Simulation summary

With PBEsol, we obtain for Ca4Sr3BaSb4 [Amm2, #38] a calculated band gap of 0.00 eV.
Calculations on ScIn5N6 [P31m, #157] with GW (G0W0 from HSE06) yield a calculated band gap of 1.67 eV.
Calculations on Pb2TiS3Se3 [P3m1, #156] with HSE06+D3(BJ) yield a calculated band gap of 0.37 eV.
Calculations on SnPbGe3Si3 [Pm] with HISS yield a calculated band gap of 0.53 eV.
As measured, Si0.5Ge0.5 (alloy, amorphous) has an optical gap of 1.43 eV (film, hydrogenated a-Si,Ge:H, about 50 at.% Ge, magnetron sputtered, Tauc plot). Calculations on zinc-blende SiGe [F-43m] (+1% uniaxial strain along [110]) with MS0 yield a calculated band gap of 1.06 eV.
With HSE06, we obtain for AuAg2NaS2 [C2/m, #12] a calculated band gap of 2.52 eV.
With SCAN+rVV10, we obtain for Nb2YK3O8 [P-3m1, #164] a calculated band gap of 4.84 eV.
With optB88-vdW, we obtain for AlBa3O4F [I4/mcm, #140] a calculated band gap of 4.06 eV.
Measurements on SnBaO3 (Pm-3m) find a band gap of 3.1 eV (perovskite). With BEEF-vdW, we obtain for cubic perovskite SnBaO3 a calculated band gap of 0.41 eV.
With HSE06, we obtain for NaSe [C2/m, #12] (in the NaS lattice) a calculated band gap of 1.73 eV.
With TM, we obtain for Ta5ZrCN2 [P3m1] a calculated band gap of 0.00 eV.
With r2SCAN+SOC, we obtain for Cu2Rh4Sc2B [I4/mmm, #139] a calculated band gap of 0.00 eV.
Calculations on Li2KF3 [Immm, #71] (+1.6% isotropic strain within the (010) plane) with HSE06 yield a calculated band gap of 9.21 eV.
Calculations on ThNa2As2 [P-3m1, #164] with HSE06 yield a calculated band gap of 1.78 eV.
In the lab, WSr2O5 (Pna21) shows a band gap of 4.0 eV (powder, UV-vis diffuse reflectance). Calculations on WSr2O5 [C2/c, #15] with HSE06 yield a calculated band gap of 3.85 eV.
With HSE12s, we obtain for PtAs [P-3m1, #164] a calculated band gap of 0.00 eV.
With PBEsol, we obtain for Ta2ZrC [P6_3/mmc, #194] (in the ZrW2C lattice) a calculated band gap of 0.00 eV.
Calculations on ScBiSbInO6 [R3, #146] (under 6 GPa pressure) with GLLB-SC yield a calculated band gap of 4.56 eV.
With HSE06, we obtain for AlIn4Sb3As2 [Imm2, #44] a calculated band gap of 0.46 eV.
With LDA (VWN), we obtain for PbCd2STe2 [P3m1, #156] (in the Cd2HgSTe2 lattice) a calculated band gap of 0.72 eV.
With PBEsol+D3, we obtain for Al6PAs5 [P-4m2, #115] (under 2 GPa pressure) a calculated band gap of 1.21 eV.
Calculations on Al9CuTi2 [P-3m1, #164] with LDA yield a calculated band gap of 0.00 eV.
Calculations on Ga3InAsSb3 [Cm, #8] with PBEsol yield a calculated band gap of 0.00 eV.
Calculations on ordered BeSe0.4Te0.6 [I-4m2, #119] (under 3 GPa pressure) with r2SCAN yield a calculated band gap of 2.21 eV.